Calculated properties

## Mo2S3Se in R3m, #160
HSE06+D3(BJ) results
theoretical largest Eg near the Fermi energy: 0.707 eV
theoretical gap between the highest occupied and lowest unoccupied levels: 0.707 eV
observed: Mo2S3Se (alloy, P63/mmc): optical gap = 1.79 eV (1 layer, photoluminescence)

## Sc2Zn2O5 in R3m, #160, Pb incorporated on the Sc sublattice (5-fold site), 1 in every 8 substituted
DD-RSH-CAM results
remark: doubtful: the run may have ended in a false, metastable or unconverged electronic or spin state
theoretical largest Eg near the Fermi energy: 1.903 eV
theoretical gap between the highest occupied and lowest unoccupied levels: 0.000 eV
net spin magnetic moment per cell: 0.500 μ_B
maximum local spin moment: 0.136 μ_B

## CdGePAs in Cc, #9, Ag incorporated on the Cd sublattice, with 25% silver
HSE06 hybrid DFT results
theoretical largest Eg near the Fermi energy: 0.860 eV
theoretical gap between the highest occupied and lowest unoccupied levels: 0.000 eV

## In4Ga3AlAs8 in Pm, neutral In vacancy (site 1 of 4), 32-atom cell
r2SCAN meta-GGA results
theoretical largest Eg near the Fermi energy: 0.249 eV
theoretical gap between the highest occupied and lowest unoccupied levels: 0.000 eV

## Ca2PdH4 in I4/mmm, #139, neutral interstitial Cu, supercell of 35 atoms
HSE06 hybrid DFT results
remark: doubtful
theoretical largest Eg near the Fermi energy: 0.373 eV

## RbBrF2 in R-3m, #166, Cs incorporated on the Rb sublattice, with 12.5% cesium
revM11 results
theoretical largest Eg near the Fermi energy: 9.937 eV
theoretical gap between the highest occupied and lowest unoccupied levels: 9.937 eV

## SrHOI in C2/m, #12, Br incorporated on the I sublattice, with 25% bromine
RS-DDH results
theoretical largest Eg near the Fermi energy: 6.136 eV
theoretical gap between the highest occupied and lowest unoccupied levels: 6.136 eV

## K2HfPoO6 in Fm-3m, #225, neutral Hf on the K site, supercell of 30 atoms
DFT (PBEsol) results
theoretical largest Eg near the Fermi energy: 1.735 eV
theoretical gap between the highest occupied and lowest unoccupied levels: 0.000 eV

## CdZn2Se3 in Cc, #9
HSE06 hybrid DFT results
theoretical largest Eg near the Fermi energy: 1.974 eV
theoretical gap between the highest occupied and lowest unoccupied levels: 1.974 eV

## AgHg2BS4 in Pmn2_1, #31
DD-r2SCANH results
theoretical largest Eg near the Fermi energy: 1.727 eV
theoretical gap between the highest occupied and lowest unoccupied levels: 1.727 eV

## Cd4S3Te in Pm, #6, Tl incorporated on the Cd sublattice (site 2 of 4), 1 in every 16 substituted
HSE06 hybrid DFT results
theoretical largest Eg near the Fermi energy: 0.646 eV
theoretical gap between the highest occupied and lowest unoccupied levels: 0.315 eV
net spin magnetic moment per cell: 1 μ_B
maximum local spin moment: 0.213 μ_B

## Ga6AlP3As4 in Cm, #8, Pb incorporated on the Ga sublattice (site 3 of 6), 1 in every 18 substituted
SCAN+rVV10 results
theoretical largest Eg near the Fermi energy: 0.775 eV
theoretical gap between the highest occupied and lowest unoccupied levels: 0.000 eV

## ZrRhAs in F-43m, #216
r2SCAN meta-GGA results
theoretical largest Eg near the Fermi energy: 1.473 eV
theoretical gap between the highest occupied and lowest unoccupied levels: 1.473 eV

## germanium disulphide in Fdd2, #43, vanadium incorporated on the Ge sublattice (site 1 of 2), 1 in every 12 substituted
r2SCAN meta-GGA results
remark: doubtful: it relaxed to a cell whose proportions differ from the given one's by over 8%
theoretical largest Eg near the Fermi energy: 0.853 eV
theoretical gap between the highest occupied and lowest unoccupied levels: 0.853 eV
observed: undoped GeS2 (amorphous): optical gap = 3.15 eV

## Ca2CrN3 in P-1, #2
r2SCAN meta-GGA results
theoretical largest Eg near the Fermi energy: 1.014 eV
theoretical gap between the highest occupied and lowest unoccupied levels: 1.014 eV

## 2H-YCuO2 in P6_3/mmc, #194, Sb incorporated on the Cu sublattice, 1 in every 8 substituted
HSE06 hybrid DFT results
remark: doubtful
theoretical largest Eg near the Fermi energy: 1.659 eV
theoretical gap between the highest occupied and lowest unoccupied levels: 0.000 eV
net spin magnetic moment per cell: 0.500 μ_B
maximum local spin moment: 0.211 μ_B
observed: undoped YCuO2 (phase not stated): optical gap = 3.5 eV

## Ga5AlAs2Sb4 in Cm
HSE06 hybrid DFT results
theoretical largest Eg near the Fermi energy: 0.453 eV
theoretical gap between the highest occupied and lowest unoccupied levels: 0.453 eV

## Ga4Al3P3As4 in Imm2, #44
DFT (PBEsol) results
theoretical largest Eg near the Fermi energy: 1.203 eV
theoretical gap between the highest occupied and lowest unoccupied levels: 1.203 eV

## orthorhombic indium(II) sulfide, Bi incorporated on the In sublattice, with 25% bismuth
mTASK results
theoretical largest Eg near the Fermi energy: 1.451 eV
theoretical gap between the highest occupied and lowest unoccupied levels: 1.451 eV
observed: undoped InS (β, orthorhombic, Pnnm): band gap = 2.07 eV (indirect)

## PdSiS3 in C2/m, #12, Bi incorporated on the Pd sublattice, 1 in every 6 substituted
HSE12s results
remark: doubtful: a hybrid seldom loses a moment, so this one has probably kept a false state from its start
theoretical largest Eg near the Fermi energy: 1.668 eV
theoretical gap between the highest occupied and lowest unoccupied levels: 0.000 eV
net spin magnetic moment per cell: 0.000 μ_B
maximum local spin moment: 0.000 μ_B

## Al2B3P4As in R3m, Ge substituting for P (next to 3 B), 1 in 16
HSE06 hybrid DFT results
theoretical largest Eg near the Fermi energy: 1.058 eV
theoretical gap between the highest occupied and lowest unoccupied levels: 0.000 eV

## CsK2Br3 in P-3m1, #164
HSE06 hybrid DFT results
theoretical largest Eg near the Fermi energy: 5.408 eV
theoretical gap between the highest occupied and lowest unoccupied levels: 5.408 eV

## InAl3As3Sb in Pm, #6, neutral vacant In site, supercell of 32 atoms
HSE06 hybrid DFT results
theoretical largest Eg near the Fermi energy: 1.023 eV
theoretical gap between the highest occupied and lowest unoccupied levels: 0.000 eV

## YSc4In3N8 in P2/m, #10, Lu incorporated on the Sc sublattice (site 2 of 2), 1 in every 12 substituted
HSE06 hybrid DFT results
theoretical largest Eg near the Fermi energy: 2.155 eV
theoretical gap between the highest occupied and lowest unoccupied levels: 2.155 eV